## MnNbP2 (space group P-3m1)
revPBE results
average DOS within approximately ±0.2 eV of the Fermi level: 0.562 states/eV per atom
mean Fermi speed: 3.154 10⁵ m/s
spin polarization near E_F: -15.96 %
maximum local spin moment: 2.137 Bohr magnetons

## HfW2N3 (space group P-3m1)
DFT-PBE results
average DOS within approximately ±0.2 eV of the Fermi level: 0.414 states/eV per atom

## ordered Si0.5Ge0.3Sn0.2 (space group R3m), 0.5 GPa
DFT-PBEsol results
average DOS within approximately ±0.2 eV of the Fermi level: 0.195 states/eV per atom

## body-centered cubic metallic silver
optB88-vdW results
average DOS within approximately ±0.2 eV of the Fermi level: 0.277 states/eV per atom
mean Fermi speed: 14.23 10⁵ m/s
structural energy difference ΔE relative to the fcc phase: 15.97 meV/atom

## Th3Si2 (space group P4/mbm), (100) in-plane biaxial strain of -2%
DFT-PBEsol results
average DOS within approximately ±0.2 eV of the Fermi level: 0.754 states/eV per atom
ΔE vs. the undeformed cell: 11.50 meV/atom
mean in-plane stress σ_∥ (positive = tensile): -3.907 GPa

## oP10-iron tetraboride, 2.5 GPa
DFT-PBEsol results
average DOS within approximately ±0.2 eV of the Fermi level: 0.328 states/eV per atom

## Ni2CuSn (space group Fm-3m)
DFT-PBE results
average DOS within approximately ±0.2 eV of the Fermi level: 0.536 states/eV per atom
mean Fermi speed: 6.273 10⁵ m/s

## Fe2PtNi (space group Cmmm)
DFT-r2SCAN results
average DOS within approximately ±0.2 eV of the Fermi level: 0.580 states/eV per atom
spin polarization near E_F: -51.83 %
maximum local spin moment: 3.021 Bohr magnetons

## In5N2As3 (space group R3m)
DFT-PBEsol results
average DOS within approximately ±0.2 eV of the Fermi level: 0.151 states/eV per atom

## B2 rhodium aluminide
DFT-PBE results
average DOS within approximately ±0.2 eV of the Fermi level: 0.278 states/eV per atom

## lutetium monosulfide (LuS) (space group P63mc)
revPBE results
average DOS within approximately ±0.2 eV of the Fermi level: 1.482 states/eV per atom
mean Fermi speed: 1.991 10⁵ m/s

## rock-salt InN (space group Fm-3m)
DFT-PBEsol results
remark: doubtful
average DOS within approximately ±0.2 eV of the Fermi level: 0.017 states/eV per atom

## NaBi2 (space group Fd-3m)
PBE+SOC results
remark: doubtful
average DOS within approximately ±0.2 eV of the Fermi level: 0.529 states/eV per atom

## Mo3IrPt2Si3 (space group P3m1)
DFT-PBEsol results
average DOS within approximately ±0.2 eV of the Fermi level: 0.439 states/eV per atom

## ZnPb3 (space group P63/mmc)
DFT (LDA) results
average DOS within approximately ±0.2 eV of the Fermi level: 0.470 states/eV per atom

## FePt5 (space group P-3m1)
DFT-r2SCAN results
average DOS within approximately ±0.2 eV of the Fermi level: 1.049 states/eV per atom
spin polarization near E_F: -17.76 %
maximum local spin moment: 3.407 Bohr magnetons

## NiCu (space group Cmmm), 6 GPa
DFT-PBE results
remark: doubtful
average DOS within approximately ±0.2 eV of the Fermi level: 0.874 states/eV per atom

## rutile-type tungsten(IV) oxide, (110) in-plane biaxial strain of -3%, no out-of-plane cell relaxation
DFT-PBEsol results
average DOS within approximately ±0.2 eV of the Fermi level: 0.206 states/eV per atom
mean in-plane stress σ_∥ (positive = tensile): -29.79 GPa

## ordered TiSi0.5Ge0.5 (space group P2/m)
DFT-PBEsol results
average DOS within approximately ±0.2 eV of the Fermi level: 0.559 states/eV per atom

## HfMoS4 (space group Pm), in the unit cell of WMoS4
DFT (LDA) results
average DOS within approximately ±0.2 eV of the Fermi level: 0.508 states/eV per atom

## B2 CuZr, [110] axis strained uniaxially by +1%
LAK results
average DOS within approximately ±0.2 eV of the Fermi level: 1.460 states/eV per atom
mean Fermi speed: 2.734 10⁵ m/s

## Mn6CuAl (space group P4/mmm), in the unit cell of Ni6CuAl
DFT-PBE results
remark: doubtful
average DOS within approximately ±0.2 eV of the Fermi level: 1.114 states/eV per atom
spin polarization near E_F: 37.95 %
maximum local spin moment: 1.653 Bohr magnetons

## YRu2Si2 (space group I4/mmm)
DFT-PBE results
average DOS within approximately ±0.2 eV of the Fermi level: 0.511 states/eV per atom

## ordered Zr0.2Ti0.8N (space group C2/m)
DFT-PBE results
average DOS within approximately ±0.2 eV of the Fermi level: 0.409 states/eV per atom

## B2 NiMn
DFT-PBE results
average DOS within approximately ±0.2 eV of the Fermi level: 0.741 states/eV per atom
mean Fermi speed: 3.391 10⁵ m/s
spin polarization near E_F: -60.53 %
maximum local spin moment: 3.461 Bohr magnetons

## Ga4N2PAs (space group Pm)
DFT-PBE results
average DOS within approximately ±0.2 eV of the Fermi level: 0.104 states/eV per atom

## Ba2Sn2O5Te (space group I422), 2 GPa
optB88-vdW results
average DOS within approximately ±0.2 eV of the Fermi level: 0.173 states/eV per atom

## WCrN (space group P4/nmm)
rSCAN results
average DOS within approximately ±0.2 eV of the Fermi level: 0.451 states/eV per atom

## lithium osmate (LiOsO3) (space group R-3c), (0001) in-plane biaxial strain of +1.5%, no out-of-plane cell relaxation
LAK results
average DOS within approximately ±0.2 eV of the Fermi level: 0.549 states/eV per atom
ΔE vs. the undeformed cell: 5.524 meV/atom
mean in-plane stress σ_∥ (positive = tensile): 6.324 GPa

## TiTaGe2 (space group Pmm2), (100) in-plane biaxial strain of +2%
DFT-PBEsol results
average DOS within approximately ±0.2 eV of the Fermi level: 0.450 states/eV per atom
mean Fermi speed: 5.726 10⁵ m/s
mean in-plane stress σ_∥ (positive = tensile): 5.210 GPa

## NiHI (space group P63/mmc)
DFT-r2SCAN results
remark: doubtful
average DOS within approximately ±0.2 eV of the Fermi level: 0.432 states/eV per atom

## Co3Sn2S2 (space group R-3m), (11-20) in-plane biaxial strain of -2%
DFT-PBEsol results
average DOS within approximately ±0.2 eV of the Fermi level: 0.476 states/eV per atom
spin polarization near E_F: 31.58 %
maximum local spin moment: 0.342 Bohr magnetons
ΔE vs. the undeformed cell: 9.370 meV/atom
mean in-plane stress σ_∥ (positive = tensile): -4.951 GPa
experiment: unstrained Co3Sn2S2 (rhombohedral shandite, R-3m): ordered moment = 0.3 μB (for Co, earlier transport measurements as cited)